First-principles data

Cu$_3$TaTeS$_3$ [R3m] | HSE06 | magnetic moment per atom 0.00 μB/atom
Bi$_{15}$ScO$_{24}$ [P1], (11-1)-oriented surface | r²SCAN | E$_{surf}$ 0.22 J m⁻²
Heusler LiNi$_2$Ge [Fm-3m] | r²SCAN | elastic shear modulus 45 GPa | Young's modulus 122 GPa
CaCu$_2$O$_2$ [I4$_1$/amd] | r²SCAN | elongation ratio of the Wulff shape 1.24 | flatness of the Wulff construction 1 | area fraction of the dominant facet family in the Wulff shape 54 % | area-averaged γ of the equilibrium crystal shape (ECS) 0.88 J m⁻² | energy of formation of a 5 nm nanocrystal -1.443 eV atom⁻¹ | sphericity Ψ of the equilibrium particle shape 0.90
chalcopyrite CuAlS$_2$, (101)-oriented surface | HSE06, as a correction to r²SCAN+rVV10 | ionization energy (HSE06) 6.29 eV | HSE06 electron affinity of the most stable surface 3.15 eV
Sn$_2$SiO$_6$ [C2/c] | r²SCAN | ΔH$_f$ -1.99 eV atom⁻¹
hexagonal Pd$_2$Ge | r²SCAN | ΔH$_f$ -0.52 eV atom⁻¹
Y2ZnSi3 [Fddd] | r²SCAN | bulk modulus K 97 GPa
Ca2ZrO4 [Pbam] | an estimate of Ce³⁺'s light (r²SCAN+U ΔSCF and a learned potential's force constants, scaled to measurement) | estimated Ce³⁺ 5d–4f photoluminescence (PL) energy 2.52 eV
FeCo$_6$Al$_5$ [P-3m1] | r²SCAN | mean energy for a set of vacant lattice sites 1.43 eV
ThNCl [R-3m] | optB86b-vdW | magnetic moment per atom 0.00 μB/atom
Li$_2$Ba$_4$Cd$_3$As$_6$ [Cmcm] | r²SCAN | high-frequency dielectric constant ε$_∞$ (r2SCAN) 10.50